With r2SCAN meta-GGA, we obtain for cubic CdS (space group F$\bar{4}$3m) (-1% uniaxial strain along [001]) a density of 4.732 g/cm³, an average nearest-neighbor distance of 2.544 Å, a shortest Cd–neighbor distance in the first coordination shell of 2.544 Å, a longest Cd–neighbour distance in the first coordination sphere of 2.544 Å and a mean strain normal to the load axis of 0.427 %. In experiments on unstrained CdS (cubic, F-43m), the density is 4.82 g/cm³.
With PBEsol+DMFT, we obtain for rhombohedral Pt$_2$Co$_3$ (space group R$\bar{3}$m) a largest screened d-shell local moment in the paramagnetic phase of 1.280 μB, a max. instantaneous d moment of 1.773 μB and an effective mass enhancement of 2.760.
Calculations on orthorhombic Zr$_2$TaNbGe$_2$ (space group Immm) with DFT (PBEsol) yield an average DOS within approximately ±0.4 eV of the Fermi level of 0.509 states/eV per atom.
Calculations on monoclinic BiO$_2$ (space group C2/c) with MACE-MPA-0 (machine-learned potential) yield a V/N of 15 Å³/atom. In the lab, it shows a volume of 13.98 Å³/atom (diffraction).
Calculations on trigonal CoNiCuSn$_2$ (space group P3m1) (on the lattice of CoNiCuAl2) with LAK yield an average DOS within approximately ±0.2 eV of the Fermi level of 0.440 states/eV per atom.
With r2SCAN meta-GGA, we obtain for cubic VPd$_2$Al (space group Fm$\bar{3}$m) (remark: not the ground state) a lowest zone-center optical phonon frequency (negative if imaginary) of 115.2 cm^-1.
Calculations on rhombohedral Hf$_2$Mn$_3$Ga (space group R$\bar{3}$m) with DFT (PBEsol) yield an enthalpy of formation of -0.3 eV per atom.
Calculations on trigonal ZrSnC$_2$ (space group P3m1) with HSE06 hybrid DFT (remark: doubtful) yield an average electron effective mass of 0.51 m_0.
With r2SCAN meta-GGA, we obtain for Ti4GaGeN2 (space group P-6m2) a V/N of 13 Å³/atom.
Calculations on Zn3SnS4 (space group I-42m) with DFT (PBEsol) yield a hole effective mass (harmonic mean over directions) of 0.764 m_0.
Calculations on rhombohedral Rb$_2$AuBr (space group R$\bar{3}$m) with DFT (PBEsol) yield a modulus of rigidity (Hill average) of 5.89 GPa, a Hill-averaged Young's modulus of 15.27 GPa, an elastic constant C$_{11}$ of 19.77 GPa, an elastic constant C$_{12}$ of 6.78 GPa and an elastic constant C$_{13}$ of 10.39 GPa.
With HSE06 hybrid DFT, we obtain for cubic Nb$_3$Sb (space group Pm$\bar{3}$n) a V/N of 18 Å³/atom. When it is measured, the volume is 18.19 Å³/atom (diffraction).
With HSE06 hybrid DFT, we obtain for Nb6VZn (space group I4/mmm) a V/N of 17 Å³/atom.
With RPA@r2SCAN, we obtain for hexagonal BaAu$_2$ (space group P6/mmm) an enthalpy of formation of -0.7 eV per atom.
Calculations on orthorhombic InGa$_3$Sb$_3$As (space group Pmm2) with r2SCAN+SOC (remark: doubtful: it includes the strain energy of another functional's geometry) yield an enthalpy of formation of -0.2 eV per atom.
Calculations on hexagonal YPtAs (space group P6$_3$mc) with HSE06 hybrid DFT yield an average DOS within approximately ±0.2 eV of the Fermi level of 0.173 states/eV per atom.
With optB88-vdW, we obtain for HfZrNi4B4 (space group Cmmm) (+2.4% shear strain between [001] and [010]) an average DOS within approximately ±0.2 eV of the Fermi level of 0.551 states/eV per atom.
With r2SCAN meta-GGA, we obtain for monoclinic Mg$_2$ScPd$_2$ (space group C2/m) (+1.6% uniaxial strain along [001]) (remark: without LO-TO splitting) a highest-frequency Γ mode without LO–TO splitting of 282 cm^-1.
With PET-MAD-S 1.6 (machine-learned potential), we obtain for trigonal BaMgSbH (space group P3m1) a V/N of 26 Å³/atom.
Calculations on tetragonal HfTi$_2$Pt$_4$Bi$_4$ (space group I$\bar{4}$2m) with DFT (PBEsol) yield a V/N of 23 Å³/atom.
Calculations on cubic YPt$_4$Ag (space group F$\bar{4}$3m) with optB88-vdW yield an enthalpy of formation of -0.7 eV per atom.
Calculations on tetragonal ZnCd$_2$HgS$_4$ (space group P$\bar{4}$2m) with r2SCAN meta-GGA yield a V/N of 24 Å³/atom.
With MS2, we obtain for cubic TiNb$_2$Ru (space group F$\bar{4}$3m) (at 9 GPa) a V/N of 15 Å³/atom.
Calculations on trigonal BaCaAg$_2$As$_2$ (space group P$\bar{3}$m1) (-2% biaxial strain in the (11-20) plane) with revPBE0+SOC yield a calculated minimum direct band gap of 1.107 eV, a strain energy of 6.597 meV per atom and a half-trace of the in-plane stress tensor (compression negative) of -2.156 GPa.